Computed values

[r2SCAN] MgZr₂Ta₃C₆ (space group C2/m, No. 12): atomic volume = 11.8 Å³ per atom
[r2SCAN] defect chalcopyrite ZnGa2S4 (space group I-4) (remark: without LO-TO splitting): highest Γ-point phonon frequency = 366 cm^-1
[r2SCAN] Cu3Sc2AlO6 (space group P63/mcm): ΔEf = -2.46 eV atom⁻¹
[r2SCAN] Mn₄Pd₉In₃ (space group I4/mmm, No. 139): atomic volume = 15.9 Å³ per atom
[r²SCAN+rVV10] (101) RhBi₃ surface (space group Pnma, No. 62): specific surface energy = 0.41 J/m²
[r2SCAN] CaNi₂O₄ (space group Cmcm, No. 63) (remark: the magnetic order is undecided): largest atom-resolved magnetic moment = 0.92 μB, magnetic polarization J = 0.34 T, magnitude of the spin polarization at the Fermi level = 100 %, ferromagnetic stabilization energy relative to the lowest competing magnetic order = 4 meV per magnetic atom
[the study of a defect (r²SCAN, against HSE06's band edges)] SrTaO2N (space group P212121), F on O's site: defect formation enthalpy at mid-gap EF under the growth conditions most favourable to the defect = -0.36 eV
[r2SCAN] Ni₂Rh₃Pt₃ (space group Im3̄m, No. 229): bulk modulus K = 252 GPa
[r²SCAN+rVV10] Ba₆Ti₃O₁₀(O₂)₂ (space group C2/c, No. 15): crystal density = 5.98 g/cm3, energy relative to competing phases = 21 meV per atom, cohesive energy = 6.04 eV atom⁻¹
[PBE0] GdBi7MnGe7Te20 (space group Cm): Eg (PBE0) = 1.72 eV
[r2SCAN] Ca₁₂Al₁₄O₃₃ (space group I4̄, No. 82): magnetic moment = 0.00 μ_B/atom
[HSE06] LuAgOTe (space group P4/nmm, No. 129): computed Eg = 1.79 eV
[r2SCAN] Lu₄HfGe₃O₁₄ (space group R3̄m, No. 166), point defect v_O (q = 0), O-rich chemical potentials: energy of formation = 4.88 eV
[r2SCAN] Zr2Ti2N3 (space group R-3m): magnetic moment = 0.00 μ_B/atom
[HSE06] Li2ZnGeSe4 (space group I-4): computed minimum direct energy gap = 2.95 eV, computed band gap including spin-orbit coupling = 2.76 eV; vs experimental value: Li2ZnGeSe4 (Pc): band gap 2.5 eV (powder, diffuse reflectance); Li2ZnGeSe4 (monoclinic, Pc): band gap 1.86 eV
[r2SCAN] KHf₂S₄ (space group P2₁/m, No. 11): ΔEf = -1.83 eV atom⁻¹
[a learned potential, on slabs that it relaxed and DFT didn't] InMo3S3 (space group P63/m): average surface energy of the equilibrium crystal shape from slabs relaxed with a machine-learned potential rather than DFT = 0.40 J/m², surface area share of the dominant form in the equilibrium morphology (slabs relaxed by ML potential, not DFT) = 84 %, flatness of the Wulff construction from slabs optimized with a machine-learned interatomic potential and not with DFT = 1, Wulff shape elongation (MLIP-relaxed slabs, no DFT relaxation) = 4.62, sphericity Ψ of the Wulff construction from slabs optimized with a machine-learned interatomic potential and not with DFT = 0.73
[r2SCAN] Ca₃LaO₄ (space group Pm3̄m, No. 221): atomic volume = 14.8 Å³ per atom
[HSE06] Ba₃SrTi₄O₁₂ (space group I4mm, No. 107): computed band gap including spin-orbit coupling = 3.32 eV
[r2SCAN] Li7YZr2N6 (space group P-31m): crystal density = 4.19 g/cm3, energy relative to competing phases = 62 meV per atom, cohesive energy = 4.57 eV atom⁻¹
[band alignment in G0W0 (on r²SCAN's bands)] (101̄0) Pb₃Zr₂TiO₉ surface (space group P3m1, No. 156) (remark: from the mean of two faces 0.9 eV apart): G₀W₀ ionisation potential (IP) = 6.95 eV, E_vac − E_CBM (G0W0, most stable face) = 2.41 eV
[r²SCAN+rVV10] Rb₃Zn₄InF₁₂ (space group Im3̄m, No. 229): self-trapping energy EST of a hole = 1.43 eV, hole polaron level depth (ε_pol − E_VBM) = 3.02 eV
[r2SCAN] PtSnTe (space group P2₁3, No. 198): atomic volume = 23.4 Å³ per atom
[r2SCAN] Co3N (space group P6322): crystal density = 8.19 g/cm3, energy relative to competing phases = 174 meV per atom, cohesive energy = 4.57 eV atom⁻¹, N(EF) = 0.43 per eV per atom; vs experimental value: Co3N (hexagonal close-packed): density 7.92 g/cm³